DFT results

| compound | symmetry | case | method | atomic volume [Å3/atom] | expt. |
|---|---|---|---|---|---|
| Fe6TeSe5 | R3, #146 | P = 4 GPa | PBE | 16.7 | - |
| InSb-I | - | uniaxial strain ∥ [001]: -2% | PBE | 35.9 | unstrained InSb (F-43m): volume 33.98 Å³/atom (diffraction) |
| B2Al3P2As3 | Imm2, #44 | - | revTPSS | 18.1 | - |
| Ge2SbGaTe5 | P3m1 | -1.5% biaxial strain in the (0001) plane | rev-vdW-DF2 | 27.9 | - |
| HgZn2SeTe2 | I-4m2 | - | LDA | 26.9 | - |
| InGaAl2O6 | Cm, #8 | - | MACE-MPA-0 (machine-learned potential) | 11.3 | - |
| Cd2PF | R-3m, #166 | - | PBEsol | 17.6 | - |
| Nb2CAs | Pmc21, #26 | P = 4.5 GPa | PBEsol | 15.1 | - |